Calculated properties

With rVV10, we obtain for CsCl-type RhSc a lattice constant a of 3.244 Å. When it is measured, a = 3.204 Å (CsCl type).
Calculations on AsNb2Rb3Se11 [#9] with PBEsol yield a lattice constant a of 14.943 Å, a lattice constant b of 13.362 Å, a lattice constant c of 9.892 Å and a cell angle β of 98.65 degrees.
With r2SCAN+rVV10, we obtain for C15 Fe2Lu a lattice constant a of 7.177 Å. Experiment gives Fe2Lu (Fd-3m) a = 7.217 Å (MgCu2 type).
With r2SCAN+D4, we obtain for C3Cr7 [#62] a lattice constant a of 4.482 Å, a lattice constant b of 6.923 Å and a lattice constant c of 11.927 Å. As measured, it has a = 4.526, b = 7.01, c = 12.142 Å (diffraction, on the paper's own axes).
Calculations on Er3Al5O12 [Ia-3d] with vdW-DF2 yield a lattice constant a of 12.202 Å. Experimentally, it has a = 11.983 Å (295 K, diffraction).
With optB88-vdW, we obtain for CRe2 [#194] a lattice constant a of 2.866 Å and a lattice constant c of 9.904 Å. In experiments on it, a = 2.842, c = 9.858 Å (powder XRD).
With PBEsol, we obtain for ZnAs [Pbca] a lattice constant a of 5.626 Å, a lattice constant b of 7.204 Å and a lattice constant c of 7.503 Å. When it is measured, a = 5.679, b = 7.277, c = 7.559 Å (powder, X-ray diffraction, on the paper's own axes).
With HSE06, we obtain for scheelite F4GdLi a lattice constant a of 5.225 Å and a lattice constant c of 11.006 Å.